DFT results

Within PBEsol, LuZr(010) surface in Cm (slab thickness = 4.9 Å) is found to have a γ_surf of 1.50 J/m^2.
Within r2SCAN, NiPtGeSi(100) surface in Pmn2₁ (slab thickness = 7.1 Å) is found to have an average DOS within approximately ±0.2 eV of the Fermi level of 0.389 states/eV per atom.
Within PBE+D3(BJ), Ti on the Bi site (next to 1 Se and 5 Te) in Bi₃SbSeTe₅ in P1 (1/9 substitution) (remark: doubtful: the moment doesn't fit the electron count, so bands are partly filled on this k-mesh) is found to have a total spin moment per cell of 0.833 μB and a largest local spin magnetic moment μ_spin of 0.631 μB.
MgZn₂SeTe₂(100) surface in Imm2 (slab thickness = 6.4 Å) was studied in PBEsol, where its ionisation energy equals 5.35 eV.
An atomically thin sheet of Ga₄Te₂SeS was studied in r2SCAN (remark: doubtful), where its electron affinity equals 3.95 eV.
ScYO₃ in R3c was studied in PBEsol, where its theoretical band-gap energy equals 4.61 eV. Experimentally, ScYO3 (phase not stated) has a band gap of 5.8 eV (film, co-sputtered on Ge).
Within LDA, the (010) surface of Ga4P2AsSb in Cm (8.0 Å film) is found to have an electron affinity of 4.22 eV.
Within PBEsol, Bi on the Ti site in rutile titanium dioxide (1/8 substitution) (remark: doubtful) is found to have a total spin moment per cell of 0.481 μB and a largest local spin magnetic moment μ_spin of 0.091 μB.
Within PBEsol, neutral H at an interstitial site in ordered CdS₀.₅Te₀.₅ in R3m (pure-element reservoirs, 28-atom supercell) is found to have an E_form of 1.27 eV.
CaFe₂P₂(101) surface in I4/mmm (slab thickness = 7.1 Å) was studied in vdW-DF (remark: doubtful), where its work function φ equals 4.57 eV.
The neutral As vacancy (next to 4 Ga) in Ga₂AlAs₃ in P3m1 (pure-element reservoirs, 24-atom supercell) was studied in MACE-MPA-0 (machine-learned potential), where its E_form equals 2.78 eV.
Within r2SCAN, B₂AsSb(112̄0) surface in R3m (slab thickness = 7.1 Å) is found to have an ionisation energy of 5.15 eV.
CaWO4 in I41/a was studied in PBEsol, where its cell volume per atom equals 12.8 A^3/atom. In the lab, it shows a volume of 13.03 Å³/atom (diffraction).
PbSnS₂(101̄0) surface in R3̄m (slab thickness = 5.9 Å) was studied in HSE06@PBE, where its theoretical minimum vertical band gap equals 1.005 eV.
CoFe(110) surface in Pm3̄m (slab thickness = 7.9 Å) was studied in PBEsol, where its work function φ equals 4.98 eV.
Mo on the Mn site in manganese aluminum boride MAB phase (1/10 substitution) was studied in PBEsol, where its lattice parameter along the a axis equals 2.888 Å, its lattice constant b equals 11.05 Å, its unit-cell parameter c equals 2.848 Å, its average of the 6 shortest interatomic distances from the doping site equals 2.220 Å and its volumetric strain based on volume per atom equals 2.972 %.